First-principles data

According to rVV10, Na3Si17 (space group Fd-3m, No. 227) has a unit cell dimension a of 14.855 Å. Measurements on it find a = 14.712 Å (clathrate-II, 300 K, synchrotron powder XRD).
At the GGA-PBEsol level, Sr2CdGe2OS6 (space group P-421m) shows a ΔE_f of -1.25 eV atom⁻¹.
At the r2SCANh level, cubic BaZrO3 (remark: without LO-TO splitting) shows a top zone-centre optical mode of 501 cm^-1. When it is measured, the highest zone-centre phonon is 516 cm⁻¹ (cubic perovskite, single crystal, infrared reflectivity with Kramers-Kronig analysis).
At the r2SCANh level, C15 TaV2 (space group Fd-3m) shows a magnetic moment per atom of 0.10 μB per atom.